Calculated properties

formula; symmetry; case; functional; result; expt.
SnSi4C5; P3m1; point defect B_C (site 4 of 5), 1 out of 15; GGA-PBE; "cell parameter a 3.197 Å; lattice constant c 13.24 Å; mean dopant–neighbour distance over the 3 closest atoms 1.981 Å; volumetric strain based on volume per atom 0.899 %"; -
MoSiAs; P4/nmm; point defect Sb_Si, 1 out of 8; r²SCAN; "cell parameter a 3.530 Å; lattice constant c 7.653 Å; mean dopant–neighbour distance over the 8 closest atoms 2.669 Å; volumetric strain based on volume per atom 3.240 %"; -
ZrTiSi2; Pmn2_1; -; GGA-PBE; "cell parameter a 3.729 Å; lattice parameter b 6.768 Å; lattice constant c 5.184 Å"; -
AgInS2 (silver indium sulfide); R-3m; -; GGA-PBE; "cell parameter a 3.820 Å; lattice constant c 19.32 Å; crystal density 5.853 g cm⁻³; mean nearest-neighbour (NN) spacing 2.703 Å; separation of the closest pair of atoms 2.675 Å"; "a = 3.76, c = 19.364 Å (diffraction); AgInS2 (chalcopyrite, I-42d): density = 5 g/cm³ (X-ray)"
BAs (boron arsenide); P6_3/mmc; -; rev-vdW-DF2; "cell parameter a 3.392 Å; crystal density 3.846 g cm⁻³; mean nearest-neighbour (NN) spacing 1.958 Å; mean layer spacing 3.715 Å"; BAs (zincblende, F-43m): density = 5.22 g/cm³ (300 K)
LiF2H; R-3m; under -2% of biaxial strain in the (0001) plane (on the ordered crystal's own axes); GGA-PBE; "cell parameter a 2.970 Å; lattice constant c 13.33 Å"; unstrained LiF2H (CsCl2I type, R-3m): a = 3.003, c = 13.186 Å
AlGaSb2; P3m1; -; GGA-PBEsol; "cell parameter a 4.327 Å; lattice constant c 7.137 Å; crystal density 4.882 g cm⁻³; mean nearest-neighbour (NN) spacing 2.655 Å; mean separation ⟨d⟩ between aluminum and its 4 closest neighbors 2.663 Å"; -
Ge7Si3; Cm; point defect Ga_Si (site 2 of 3), 1 out of 9; GGA-PBE; "cell parameter a 6.958 Å; lattice parameter b 4.018 Å; lattice constant c 16.58 Å; mean dopant–neighbour distance over the 4 closest atoms 2.467 Å; volumetric strain based on volume per atom 0.654 %"; -
cristobalite-type germanium dioxide; P4_12_12; -; GGA-PBEsol; "cell parameter a 4.983 Å; lattice constant c 7.190 Å"; a = 4.99, c = 7.06 Å (α-cristobalite type)
tetragonal CsAuBr3 perovskite; I4/mmm; Cl substituting for Br (5-fold site), 1 in 18; r²SCAN; "cell parameter a 7.792 Å; lattice constant c 11.44 Å; mean nearest-neighbor distance dNN of the dopant site 2.322 Å; volumetric strain based on volume per atom -0.682 %"; -
In3Ga2PAs4; Imm2; -; GGA-PBE; "cell parameter a 4.208 Å; lattice parameter b 4.220 Å; lattice constant c 29.92 Å; crystal density 5.091 g cm⁻³; mean nearest-neighbour (NN) spacing 2.566 Å; separation of the closest pair of atoms 2.462 Å"; -
Zn3Al2S6; R3; point defect P_S (site 4 of 4), 16.7% P-doped; r²SCAN; "cell parameter a 6.504 Å; lattice constant c 18.70 Å; mean dopant–neighbour distance over the 4 closest atoms 2.334 Å; volumetric strain based on volume per atom 0.511 %"; -
Si3Ge2C3; Cmm2; point defect P_Si (next to 3 C and 1 Si), 16.7% P-doped; GGA-PBE; "cell parameter a 6.692 Å; lattice parameter b 6.762 Å; lattice constant c 4.781 Å; mean dopant–neighbour distance over the 4 closest atoms 1.993 Å; volumetric strain based on volume per atom -0.784 %"; -
BiRuO3; R3c; P substituting for O, 16.7% P; GGA-PBE; "cell parameter a 5.838 Å; lattice constant c 13.67 Å; mean dopant–neighbour distance over the 2 closest atoms 2.226 Å; volumetric strain based on volume per atom 12.81 %"; -
Pb5SeTe4; R-3m; point defect Al_Pb (site 1 of 3), 20% Al-doped; GGA-PBEsol; "cell parameter a 4.323 Å; lattice constant c 55.83 Å; mean dopant–neighbour distance over the 6 closest atoms 2.921 Å; volumetric strain based on volume per atom -6.609 %"; -
RhPtO4; P3m1; -; PBE+D3(BJ); "cell parameter a 3.109 Å; lattice constant c 8.528 Å"; -